First-principles data

Zn4Se2STe (Pm), -1.5% biaxial strain in the (010) plane
functional: PBE+D4
electron effective mass m*: 0.12 m₀

ordered ZnGe₀.₅Si₀.₅N₂ (Pc, #7), biaxially strained by -1.5% in the (010) plane
functional: PET-MAD-S 1.6 (machine-learned potential)
strain energy per atom: 6.436 meV per atom
average in-plane stress (tensile positive): -6.386 GPa

NbW₂ReS₈ (Pmm2, #25)
functional: GFN1-xTB (tight binding)
remark: doubtful: it relaxed to a cell whose proportions differ from the given one's by over 8%
compression modulus: 51 GPa

ordered Sc₀.₂₅Ga₀.₂₅Al₀.₅N (Pm, #6), [001]–[010] shear strain: +1.8%
functional: PET-OMAD-S (machine-learned potential)
strain energy per atom: 0.831 meV per atom
stress in shear: 1.265 GPa

PbAs₂O₆ (P3̄1m, #162)
functional: GGA-PBEsol
ρ_calc: 6.538 g/cm³
mean nearest-neighbor separation: 1.932 angstrom
unit-cell edge length a: 4.925 angstrom
cell parameter along the c axis: 5.478 angstrom
mean Pb-site bond distance (CN = 6): 2.537 angstrom
observed: density 6.42 g/cm³ (288 K), a = 4.87, c = 5.49 Å (PbSb2O6 type)

Cd₆S₃SeTe₂ (P3m1, #156), biaxially strained by +1.5% in the (0001) plane
functional: GGA-PBE
relative change in the (0001) interplanar spacing: -1.282 %

tetragonal Ruddlesden–Popper La₄Ni₃O₁₀, biaxially strained by +0.8% in the (001) plane
functional: GGA-PBEsol
unit-cell edge length a: 3.825 angstrom
cell parameter along the c axis: 27.29 angstrom
ρ_calc: 7.417 g/cm³
mean nearest-neighbor separation: 2.065 angstrom
distance from lanthanum to the closest atom in its first coordination shell: 2.369 angstrom
maximum distance from La to its first-shell neighbors: 2.752 angstrom
observed: unstrained La4Ni3O10 (Fmmm): density 7.16 g/cm³ (powder, 298 K, from literature cell parameters, X-ray density); unstrained La4Ni3O10 (I4/mmm): a = 3.843, c = 27.942 Å (single crystal, 301.15 K, single-crystal X-ray diffraction)

CaVO₃ (Cmcm, #63)
functional: GGA-PBEsol
calculated electronic band gap: 0.83 eV

TaSbO₅ (P2/m, #10)
functional: mBJ
directional harmonic mean hole mass ⟨1/mh*⟩⁻¹: 2.381 m₀

Pt2Si (P-62m), -3% uniaxial strain along [1-100]
functional: GGA-PBEsol
mean atomic volume: 14.4 Å^3/atom
observed: unstrained Pt2Si (I4/mmm): volume 15.49 Å³/atom (diffraction)

W₂MoN₃ (R3, #146), biaxially strained by -0.8% in the (0001) plane
functional: PET-MAD-S 1.6 (machine-learned potential)
mean atomic volume: 11.7 Å^3/atom

MnAl₄Sn (C222₁, #20)
functional: GGA-PBE
formation energy: 0.10 eV per atom

La₂FeAlO₆ (P4/mmm, #123)
functional: r²SCAN
mean density of states in a window of roughly ±0.2 eV centred on EF: 0.232 states/eV per atom
spin polarization around the Fermi energy: -52.60 %

monoclinic HfO2 (P21/c)
functional: GGA-PBE
compression modulus: 198 GPa
observed: bulk modulus 195 GPa (X-ray diffraction under pressure)

TaP (P-6m2)
functional: GGA-PBEsol
formation energy: -1.01 eV per atom

MnCoTe2 (P-3m1)
functional: PET-OMat-S (machine-learned potential)
elastic tensor component C44: 35.38 GPa
VRH Poisson's ratio: 0.256
longitudinal acoustic velocity (polycrystalline average): 3.424 km s⁻¹
polycrystalline transverse sound velocity: 1.962 km s⁻¹
Debye temperature (elastic): 239.3 K